Calculated properties

hexagonal Ti2CBi (space group P6_3/mmc) | r²SCAN | shear modulus μ: 54 GPa | elastic modulus (E): 142 GPa
Y2MnSi2 (space group C2/m) | r²SCAN | shear modulus μ: 70 GPa | elastic modulus (E): 167 GPa
orthorhombic V2TiSi6 (space group C222) | r²SCAN | shear modulus μ: 151 GPa | elastic modulus (E): 353 GPa
chalcopyrite copper indium selenide (space group I-42d) | r2SCAN+rVV10 | shear modulus μ: 23 GPa | elastic modulus (E): 61 GPa; vs measured: shear modulus 21.81 GPa (polycrystal, 295 K, from pulse-echo speeds of sound), Young's modulus 68.8 GPa (chalcopyrite, ultrasound)
La3Rh2 (space group R-3) | r²SCAN | shear modulus μ: 11 GPa | elastic modulus (E): 32 GPa
tetragonal Ir2FeTh (space group P4/mmm) | r²SCAN | shear modulus μ: 58 GPa | elastic modulus (E): 157 GPa
orthorhombic Au2Hf (space group Immm) | r²SCAN | shear modulus μ: 42 GPa | elastic modulus (E): 117 GPa
orthorhombic Ca2O2F2 (space group Cmce) | r²SCAN | shear modulus μ: 33 GPa | elastic modulus (E): 89 GPa
monoclinic Cu2SiSe3 (space group Cc) | r²SCAN | shear modulus μ: 32 GPa | elastic modulus (E): 83 GPa
orthorhombic CuRhDy (space group Imma) | r²SCAN | shear modulus μ: 43 GPa | elastic modulus (E): 117 GPa
orthorhombic VTi3O8 (space group C222) | r2SCAN+U+rVV10 | shear modulus μ: 52 GPa | elastic modulus (E): 139 GPa
monoclinic Sr(C3HO4N4)2·4H2O (space group C2/c) | r2SCAN+rVV10 | shear modulus μ: 11 GPa | elastic modulus (E): 30 GPa
cubic Ru2ScSb (space group Fm-3m) | r²SCAN | shear modulus μ: 115 GPa | elastic modulus (E): 289 GPa
triclinic Ni4CuLa5Sr5O20 (space group P1) | r²SCAN | shear modulus μ: 80 GPa | elastic modulus (E): 204 GPa
Rh7Sn (space group Fm-3m) | r²SCAN | shear modulus μ: 128 GPa | elastic modulus (E): 327 GPa
tetragonal Pd4Mg3Si (space group P4/mmm) | r2SCAN+rVV10 | shear modulus μ: 39 GPa | elastic modulus (E): 104 GPa
orthorhombic Zr4Sr23RaO32 (space group Cmmm) | r²SCAN | shear modulus μ: 57 GPa | elastic modulus (E): 141 GPa
monoclinic PdAgO2 (space group P2/m) | r²SCAN | shear modulus μ: 35 GPa | elastic modulus (E): 97 GPa
tetragonal NdTlTe4 (space group P4/nbm) | r2SCAN+rVV10 | shear modulus μ: 19 GPa | elastic modulus (E): 49 GPa
triclinic Hf7NiSrO16 (space group P1) | r²SCAN | shear modulus μ: 87 GPa | elastic modulus (E): 225 GPa
tetragonal Pd5Tb2Li (space group I4/mmm) | r²SCAN | shear modulus μ: 57 GPa | elastic modulus (E): 147 GPa
orthorhombic aluminium orthophosphate (AlPO4) (space group Cmcm) | r2SCAN+rVV10 | shear modulus μ: 106 GPa | elastic modulus (E): 255 GPa; vs measured: AlPO4 (α-quartz type, P3121): shear modulus 33.02 GPa (298 K, Hill average from single-crystal constants, ultrasonic pulse)
trigonal V5Rb3O14 (space group P31m) | r²SCAN | shear modulus μ: 22 GPa | elastic modulus (E): 56 GPa
hexagonal AlTaB4 (space group P6/mmm) | GGA-PBEsol | shear modulus μ: 182 GPa | elastic modulus (E): 433 GPa
triclinic ZrHf3O8 (space group P1) | r²SCAN | shear modulus μ: 115 GPa | elastic modulus (E): 294 GPa
orthorhombic Ir2Si (space group Pnma) | r²SCAN | shear modulus μ: 118 GPa | elastic modulus (E): 314 GPa
α-BaHfP2O8 | r²SCAN | shear modulus μ: 38 GPa | elastic modulus (E): 95 GPa
orthorhombic TiSc2O5 (space group Cmc2_1) | r2SCAN+U | shear modulus μ: 72 GPa | elastic modulus (E): 189 GPa
orthorhombic HgDyRbTe3 (space group Cmcm) | r²SCAN | shear modulus μ: 12 GPa | elastic modulus (E): 29 GPa
monoclinic Hf6C5N (space group C2/m) | GGA-PBEsol | shear modulus μ: 202 GPa | elastic modulus (E): 480 GPa
tetragonal Zn2AuMg (space group I4/mmm) | r²SCAN | shear modulus μ: 40 GPa | elastic modulus (E): 105 GPa
orthorhombic NbZr15O32 (space group I222) | r²SCAN | shear modulus μ: 67 GPa | elastic modulus (E): 179 GPa